Simulation summary

We ran DFT (PBE) on AsBrCaTi (Pmm2, #25) and found that its magnetic moment is 0.46 μB/atom.
When ordered Ga₀.₄Al₀.₆As₀.₈Sb₀.₂ (R3m, #160) (+3.6% biaxial strain in the (10-10) plane, other dimensions held) is calculated with DFT (PBE), the energy relative to the unstrained cell is 26.32 meV/atom and the mean in-plane stress, positive in tension is 4.415 GPa.
We ran DFT-LDA on GaSi₂ (P3̄m1, #164) (on the lattice of GaAl2) (remark: doubtful) and found that its mean Fermi velocity is 11.67 10⁵ m/s.
When TiSiO₄ (titanium orthosilicate) (F4̄3m, #216) is calculated with PW91, the calculated band gap is 3.97 eV.
We ran rev-vdW-DF2 on Sn2ZnO3 (P4mm) and found that its volume is 17.6 Å³/atom.
When CeIr₅ (P6/mmm, #191) (at 5 GPa) is calculated with MACE-MPA-0 (machine-learned potential), the volume is 17.4 Å³/atom. In experiments on CeIr5 (P6/mmm) at ambient pressure, the volume is 17.43 Å³/atom (diffraction).
When Ag₆InSn (P4/mmm, #123) (+2% biaxial strain in the (100) plane) is calculated with DFT (PBE), the lattice constant c is 8.698 Å, the density is 9.444 g/cm³, the mean distance to the nearest neighbour is 2.980 Å, the shortest distance from In to its first shell of neighbours is 2.977 Å, the longest distance from In to its first shell of neighbours is 3.054 Å and the strain normal to the (100) plane is -3.119 %.
We ran HSE06 hybrid DFT on S₄SnZr (P2/m, #10) (+1% uniaxial strain along [001]) and found that its calculated band gap is 0.41 eV.
When HfO₈Si₂Sn (Pmmm, #47) is calculated with DFT (PBE) (remark: without LO-TO splitting), the highest zone-center phonon is 899 cm-1.
When GeMnNiRh (F4̄3m, #216) is calculated with r2SCAN meta-GGA, the magnetic moment is 1.22 μB/atom.
We ran r2SCAN meta-GGA on AsPPbRu (P3m1, #156) and found that its volume is 24.3 Å³/atom.
We ran rVV10 on Ge₂SbScTe₅ (P3m1, #156) and found that its lattice constant a is 4.285 Å, its lattice constant c is 17.27 Å, its density is 5.745 g/cm³ and its mean distance to the nearest neighbour is 2.964 Å.
We ran PBE+U on Rb2CaMnF6 (P4/mmm) and found that its lattice constant a is 4.426 Å and its lattice constant c is 8.771 Å.
We ran DFT (PBE) on CoMn₃Ni₄ (Cmmm, #65) and found that its volume is 11.9 Å³/atom.
We ran DFT-LDA on SbSI (antimony sulfide iodide) (Pnma, #62) and found that its electron effective mass is 0.30 m_e.
When NbP (niobium monophosphide) (I4₁md, #109) (-4.5% biaxial strain in the (100) plane) is calculated with DFT-LDA, the lowest optical phonon at the zone centre (negative if imaginary) is 195.8 cm⁻¹.